- tetragonal V4N3(100) surface (space group I4/mmm), 10.1 Å film: vdW-DF3-opt1 density of states N(E) averaged over approximately EF ± 0.2 eV 0.721 states/eV per atom
- hexagonal ScMnGe (space group P-62m): PBEsol lattice parameter along the a axis 6.516 Å, c lattice constant 3.857 Å, density 6.060 g/cm^3, average distance from each atom to its closest neighbor 2.561 Å, min. internuclear distance 2.439 Å [experiment: a = 6.677 Å]
- orthorhombic SrCaPdGa(010) surface (space group Amm2), 10.9 Å film: PBEsol workfunction 3.01 eV
- orthorhombic RuIrCu2Al8 (space group C222), Pb at the Al position (next to 11 Al, 2 Cu, 1 Ir and 1 Ru), 1 in 24: HSE06 energy of substitution 1.29 eV
- tetragonal RaBe2P2(100) surface (space group I4/mmm), 11.3 Å film: BEEF-vdW ionization energy 4.13 eV
- rhombohedral Ge6SiC(11-20) surface (space group R3m), 7.6 Å film: rev-vdW-DF2 (remark: doubtful: it includes the strain energy of another functional's geometry) γ_surf 0.83 J/m²
- tetragonal SrAg2GaSn (space group I4mm), In at the Ag position, 1 in 10: HSE06 (remark: doubtful: it includes the strain energy of another functional's geometry) energy of substitution -0.33 eV
- tetragonal TiFe2Al5(100) surface (space group I4/mmm), 3.9 Å film: PBEsol magnetic moment per atom 0.48 Bohr magnetons per atom
- cubic K2HfTeO6 (space group Fm-3m): HSE06 calculated widest band gap in the vicinity of the Fermi level 4.365 eV, calculated highest occupied to lowest unoccupied eigenvalue gap 4.365 eV
- monoclinic Y3Au4Ga2(010) surface (space group C2/m), 6.8 Å film: HSE06 density of states N(E) averaged over approximately EF ± 0.2 eV 0.450 states/eV per atom
- monoclinic AuAgSn2 (space group P2_1/m): HSE06 (remark: doubtful: it includes the strain energy of another functional's geometry) ΔHf 0.00 eV per atom
- tetragonal La2PdGa(110) surface (space group P4/mmm), 5.1 Å film: r2SCAN+SOC density of states N(E) averaged over approximately EF ± 0.2 eV 1.001 states/eV per atom
- tetragonal K4InBr5(001) surface (space group I4/m), 6.5 Å film: PBEsol+D3 (remark: doubtful: it includes the strain energy of another functional's geometry) γ_surf 0.20 J/m²
- Ti2ZnN MAX phase: HSE06 density of states N(E) averaged over approximately EF ± 0.2 eV 0.327 states/eV per atom
- Zr4BN2 (space group P21/m): r2SCAN density of states N(E) averaged over approximately EF ± 0.4 eV 0.396 states/eV per atom
- triclinic CsLi2YBr6 (space group P1), Zn at the Li position (site 2 of 2), 1 in 6: DSH calculated widest band gap in the vicinity of the Fermi level 3.362 eV, calculated highest occupied to lowest unoccupied eigenvalue gap 2.974 eV, net magnetic moment of the simulation cell (spin only) 1 Bohr magnetons, largest atomic spin magnetic moment 0.408 Bohr magnetons
- hexagonal FePt3(10-11) surface (space group P6_3/mmc), 9.7 Å film: PBEsol workfunction 5.05 eV
- BaIr4Ge6 (space group I-42m), neutral Ir vacancy, 33-atom cell, from the pure elements: r2SCAN+SOC (remark: doubtful: it includes the strain energy of another functional's geometry) formation enthalpy 2.14 eV
- orthorhombic SrLaAu3(010) surface (space group Cmcm), 14.3 Å film: PBEsol density of states N(E) averaged over approximately EF ± 0.2 eV 0.612 states/eV per atom
- trigonal Cd7HgS6Te2 (space group P3m1), neutral S vacancy (site 6 of 6), 48-atom cell, from the pure elements: r2SCAN+D3(BJ) formation enthalpy 2.45 eV
- orthorhombic Ba3Sr4O7 (space group Immm), Ca at the Sr position (site 2 of 2), 1 in 8: HSE06 calculated widest band gap in the vicinity of the Fermi level 3.824 eV, calculated highest occupied to lowest unoccupied eigenvalue gap 3.824 eV
- tetragonal Sr2Pd3InGe4 (space group P-4m2), neutral Sr vacancy, 30-atom cell: HSE06 density of states N(E) averaged over approximately EF ± 0.4 eV 0.380 states/eV per atom
- hexagonal TaWMoP3 (space group P-6m2), Ag at the Mo position, 1 in 6: rev-vdW-DF2 density of states N(E) averaged over approximately EF ± 0.4 eV 0.411 states/eV per atom
- Ni2In3 (space group P-3m1), Sc substituting for Ni, 5.56% Sc: WC density of states N(E) averaged over approximately EF ± 0.4 eV 0.370 states/eV per atom